Simulation summary

TiV3O8 (space group Pm, No. 6) by MACE-MPA-0 (machine-learned potential) -> volume 16.9 Å³ per atom
pyrite-type tin dioxide by PBEsol -> volume 11.1 Å³ per atom [expt.: SnO2 (P42/mnm): volume = 11.91 Å³/atom (diffraction)]
C2H8FN4O4P (space group Cc, No. 9) by rVV10 -> volume 9.3 Å³ per atom [expt.: volume = 9.40 Å³/atom (120 K, diffraction)]
Ti6O (space group P-31m), -2.4% biaxial strain in the (11-20) plane by r2SCAN -> volume 14.8 Å³ per atom [expt.: unstrained Ti6O (P-31m): volume = 15.43 Å³/atom (diffraction)]
In6P4AsSb (space group P3m1), -3% biaxial strain in the (0001) plane by PET-MAD-S 1.6 (machine-learned potential) -> volume 26.4 Å³ per atom
MgHg2Zn2S5 (space group C2221, No. 20) by PBEsol -> volume 22.3 Å³ per atom
CuSnF6 (space group P-31c, No. 163) by SevenNet-l3i5 (machine-learned potential) -> volume 13.6 Å³ per atom [expt.: CuSnF6 (R-3): volume = 13.12 Å³/atom (diffraction)]
Nb3Sb2 (space group R-3m, No. 166) by PBEsol -> volume 20.8 Å³ per atom
Ge5Si5C2 (space group Cm, No. 8) by PBEsol -> volume 17.5 Å³ per atom
In4P2BiSb (space group Pmm2, No. 25) by PBEsol+D3(BJ) -> volume 30.0 Å³ per atom
Pt2Ni9Ge (space group I4/mmm, No. 139), I4/mmm chemical order, 56% hetero-pairs by PBEsol -> volume 11.4 Å³ per atom
Rb2CdPbTe4 (space group I-42m, No. 121) by PET-OMAD-S (machine-learned potential) -> volume 35.5 Å³ per atom
m-hafnia by PBEsol -> volume 11.3 Å³ per atom [expt.: volume = 11.53 Å³/atom (diffraction)]
HfZrTi2V2Ru2 (space group P-4m2) by r2SCAN -> volume 16.5 Å³ per atom
Mg3Cd2Zn3O8 (space group Cm, No. 8) by PBEsol -> volume 12.9 Å³ per atom
Mo2Cr3C2 (space group C2/m, No. 12), under uniaxial strain of -1.2% in the [100] direction by r2SCAN -> volume 10.4 Å³ per atom